1. ordered Cd$_{0.5}$Zn$_{0.5}$S in P$\bar{4}$m2, No. 115, uniaxial strain ∥ [100]: -4.5%: Stillinger-Weber (force field) (remark: without LO-TO splitting) top zone-centre optical mode 458 cm⁻¹
2. RuAl$_{2}$ in I4/mmm, No. 139: GGA-PBEsol (remark: without LO-TO splitting) top zone-centre optical mode 451 cm⁻¹
3. 4H-tin disulfide, +0.8% biaxial strain parallel to (0001): PBE+D3(BJ) (remark: without LO-TO splitting) top zone-centre optical mode 344 cm⁻¹; vs observed: unstrained SnS2 (P-3m1): highest zone-centre phonon 339 cm⁻¹ (single crystal, room-temperature far-infrared reflectivity)
4. PbZnO$_{2}$ in P4/nmm, No. 129: GGA-PBEsol (remark: without LO-TO splitting) top zone-centre optical mode 546 cm⁻¹
5. CuAu-I Ga$_{0.5}$Al$_{0.5}$As, +2% biaxial strain parallel to (001): GGA-PBEsol (remark: without LO-TO splitting) top zone-centre optical mode 355 cm⁻¹
6. molybdenum dioxide, sheet: GGA-PBE (remark: without LO-TO splitting) top zone-centre optical mode 713 cm⁻¹
7. Pb$_{3}$ZnS$_{4}$ in R$\bar{3}$m, No. 166: PBE+D3(BJ) (remark: without LO-TO splitting) top zone-centre optical mode 252 cm⁻¹
8. anatase-type zirconia: GGA-PBEsol (remark: without LO-TO splitting) top zone-centre optical mode 614 cm⁻¹; vs observed: ZrO2 (monoclinic, P21/c): highest zone-centre phonon 753 cm⁻¹ (powder, Raman spectroscopy)